Crystal, Symmetry, measured, Theory, Result
CaAg2Si2, I4/mmm, -, r2SCAN, volume 19 Å³/atom
monoclinic C10H10Cu2O12, P2_1/c, "volume = 10.19 Å³/atom (298 K, diffraction)", r2SCAN+rVV10, volume 10 Å³/atom
InICl2, C2/m, -, r2SCAN+rVV10, field gradient Vzz (In) 0.98 ×10²¹ V/m²; field gradient's asymmetry (In) 0.33; quadrupole coupling size (In) 18.3 MHz; highest NQR line (In) 3.02 MHz; field gradient Vzz (I) -47.5 ×10²¹ V/m²; field gradient's asymmetry (I) 0.34
monoclinic PuMgRbTe3, P2_1/m, -, r2SCAN+rVV10, "electrons per atom (filled shells, Rb 4p) 6.0; band centre from the valence band top (filled shells, Rb 4p) -11.56 eV; electrons per atom (filled shells, Pu 6d) 2.1; electrons per atom (filled shells, Pu 5f) 5.3; band centre from the valence band top (filled shells, Pu 5f) -0.94 eV; electrons per atom (filled shells, Te 5s) 1.7"
Hf4Ir3Zn, I4/mmm, -, r2SCAN, states at the Fermi level 0.43 per eV per atom
Zr4NiN2, Cmcm, -, r2SCAN, field gradient Vzz (Ni) -4.87 ×10²¹ V/m²; field gradient's asymmetry (Ni) 0.94; quadrupole coupling size (Ni) 19.1 MHz; highest NQR line (Ni) 10.9 MHz; field gradient Vzz (N) -0.27 ×10²¹ V/m²; field gradient's asymmetry (N) 0.13
orthorhombic InBaAs, Pnma, -, r2SCAN+rVV10, elastic constant (C11) 66.0 GPa; elastic constant (C12) 23.3 GPa; elastic constant (C13) 20.8 GPa; elastic constant (C22) 76.4 GPa; elastic constant (C23) 31.1 GPa; elastic constant (C33) 72.5 GPa
Fr3MnCl5, I4/mcm, -, r2SCAN+U+rVV10, site moments (Mn) 4.30 μB
Ca3MnN3, Cmcm, -, r2SCAN shifted to the HSE06 gap, calculated onset above band gap 0.43 eV; onset of direct absorption at 10 per μm 2.35 eV; direct absorption at 589 nm 4.3 per μm; efficiency of an ideal solar cell 0.5 μm thick by direct absorption 17.7 %
KNa2MgH5, Immm, -, r2SCAN, electron density of states mass 0.90 m_e; effective density of conduction states at 300 K 2.2e+19 per cm³; distance to the next conduction band 0.98 eV; hole mass 1.1 m_e; hole density of states mass 2.0 m_e; effective density of valence states at 300 K 6.8e+19 per cm³
tetragonal Ir3CoCr4, I4/mmm, -, r2SCAN, plasma frequency 4.23 eV; rms Fermi velocity 2.65 ×10⁵ m/s; resistivity times mean free path 8.10 ×10⁻¹⁶ Ω m²; lowest plasma frequency 3.00 eV; highest plasma frequency 4.72 eV; resistivity times mean free path along best axis 6.55 ×10⁻¹⁶ Ω m²
triclinic Cu3As2O8, P-1, -, r2SCAN, bulk over shear modulus 1.74; longitudinal sound speed 4.87 km/s; transverse sound speed 2.77 km/s; mean sound speed 3.08 km/s; Debye temperature 402 K; minimum lattice thermal conductivity 1.1 W/(m K)
trigonal BiSb2, P-3m1, -, r2SCAN+rVV10, interband ε2 (0.5 eV) 88; interband ε2 (0.75 eV) 71; interband ε2 (1 eV) 64; interband ε2 (1.25 eV) 63; interband ε2 (1.5 eV) 58; interband ε2 (2 eV) 45
monoclinic KVO2(SeO4)·3H2O, P2_1, -, r2SCAN, electron mass (along a) 1.4 m_e; electron mass (along b) 18 m_e; electron mass (normal to the ab plane) 31 m_e
tetragonal GaPd4La2Si3, P-4m2, -, r2SCAN, field gradient Vzz (La) 4.87 ×10²¹ V/m²; field gradient's asymmetry (La) 0.27; quadrupole coupling size (La) 24.3 MHz; highest NQR line (La) 5.16 MHz; field gradient Vzz (Ga) -5.25 ×10²¹ V/m²; field gradient's asymmetry (Ga) 0.00
triclinic Bi2In5Mg4, P-1, -, r2SCAN, "electrons per atom (filled shells, In 5s) 1.4; band centre from the Fermi level (filled shells, In 5s) -5.17 eV; electrons per atom (filled shells, In 5p) 2.3; band centre from the Fermi level (filled shells, In 5p) -3.12 eV; electrons per atom (filled shells, Bi 6s) 1.9; band centre from the Fermi level (filled shells, Bi 6s) -10.86 eV"